Computed values

Within r²SCAN+rVV10, Mn3GaC (Pm-3m) is found to have a volume per atom of 12.4 Å³/atom. Experimentally, it has a volume of 11.83 Å³/atom (diffraction).
Within GGA-PBEsol, FeB-type TiSi (Pnma) is found to have a volume per atom of 14.5 Å³/atom.